First-principles data

compound  space group  system  theory  remark  result  expt.
GaIn$_2$ScN$_4$  #8  (0 1 0) face, 8.0 Å film  r2SCAN+D3(BJ)-ATM  -  E$_{vac}$ − E$_F$ 4.45 eV  -
AgFeSc$_2$  #123  (1 1 0) face, 8.8 Å film  WC  doubtful: it includes the strain energy of another functional's geometry  surface formation energy 1.61 J m-2  -
CaP$_4$  #14  (0 1 0) face, 12.9 Å film  BLYP  -  VBM depth below vacuum 4.15 eV  -
ZrBi$_2$SrO$_6$  #146  -  DFT-HSE06  -  formation energy per atom -2.23 eV atom⁻¹  -
Cu$_2$La$_2$O$_5$  #55  -  DFT-r2SCAN  -  a-axis lattice constant 5.435 Å; unit cell dimension b 10.50 Å; unit cell dimension c 3.898 Å  a = 5.546, b = 10.472, c = 3.88 Å (296 K, diffraction, on the paper's own axes)
Ni$_2$Co$_3$Ru$_2$  #160  -  DFT-r2SCAN  -  formation energy per atom 0.17 eV atom⁻¹  -
Mo$_2$TaC  #194  -  HSE03  -  calculated E$_g$ 0.00 eV  -
Sn$_4$CdZnCu$_6$O$_{12}$  #107  -  SevenNet-l3i5 (machine-learned potential)  doubtful: it includes the strain energy of another functional's geometry  formation energy per atom -0.78 eV atom⁻¹  -
Nb2WTiO8  Cmmm  (010) surface, 6.9 Å film  DFT-r2SCAN  -  surface formation energy 1.06 J m-2  -
Sn$_4$Rh$_3$  -  slab cut parallel to the (100) plane, about 12 Å thick, with Cu for the outermost Rh  DFT-PBEsol  -  DOS near E$_F$ (about ±0.2 eV) 0.605 states/eV per atom  -
Pt$_9$TiSc$_2$  #123  neutral Pt vacancy (site 3 of 4), 24-atom cell, from the pure elements  DFT (LDA)  doubtful: it includes the strain energy of another functional's geometry  E$_{form}$ 2.86 eV  -
tungsten digermanide  #139  (1 0 1) face, 6.1 Å film  HSEsol  -  DOS near E$_F$ (about ±0.2 eV) 0.527 states/eV per atom  -
Al$_3$Ga$_5$N$_6$P$_2$  #8  Ge substitutional on P (next to 3 Al and 1 Ga), 1 in 4  DFT-PBEsol  doubtful  substitutional energy 2.29 eV  -
Sc3Ni2Ga  P4/mmm  (101) surface, 12.0 Å film  HISS  -  DOS near E$_F$ (about ±0.2 eV) 0.363 states/eV per atom  -
4H-silver  -  (11$\bar{2}$0) face, 5.7 Å film  SCAN+rVV10  doubtful: it includes the strain energy of another functional's geometry  surface formation energy 1.32 J m-2  Ag (Fm-3m): mean surface energy 1.1 J/m² (at the melting point)
MnSn4Te5  I4  (110) surface, 13.8 Å film  DFT-HSE06  not the ground state  CBM depth below vacuum 3.62 eV  -